compound & space group & system & experiment & theory & remark & bulk modulus [GPa] \\
\hline
TiNb2Ga3 & Cmmm & - & - & MACE-MPA-0 (machine-learned potential) & - & 153 \\
hexagonal Fe6AlGe2 & P-62m & - & - & DFT-PBEsol & - & 171 \\
rhombohedral Sc2FeCo3 & R-3m & - & - & DFT (LDA) & doubtful & 185 \\
rhombohedral Hf4Mo & R-3m & - & - & WC & - & 134 \\
rhombohedral GdAgO2 & R-3m & - & - & DFT-PBEsol & - & 113 \\
cubic ReO3 & Pm-3m & - & bulk modulus 211 GPa (from measured elastic constants) & PET-MAD-S 1.6 (machine-learned potential) & - & 255 \\
CdGeTe & P3m1 & - & - & DFT (LDA) & - & 48 \\
monoclinic In4S4TeSe & Cm & - & - & PET-MAD-S 1.6+D3(BJ) (machine-learned potential) & - & 35 \\
tetragonal Sc5GeS4 & I4/m & - & - & SevenNet-l3i5 (machine-learned potential) & - & 92 \\
orthorhombic Hf3Nb3Ir2 & Pmm2 & - & - & DFT-HSE06 & - & 195 \\
orthorhombic HfMoFe & Imma & - & - & SevenNet-0 (machine-learned potential) & - & 162 \\
orthorhombic AuMnZrS4 & Imma & - & - & PET-OMat-S (machine-learned potential) & - & 59 \\
hexagonal Sc6ZnTe2 & P-62m & - & - & PET-OMat-S (machine-learned potential) & - & 69 \\
orthorhombic Pt10SnPb & Pmmm & - & - & DFT-PBEsol & - & 234 \\
triclinic NbMoWPt2Si6 & P1 & P1 order with 100% unlike pairs & - & PET-MAD-S 1.6 (machine-learned potential) & - & 177 \\
Ag5Sn & R32 & - & - & PET-OMat-S (machine-learned potential) & - & 77 \\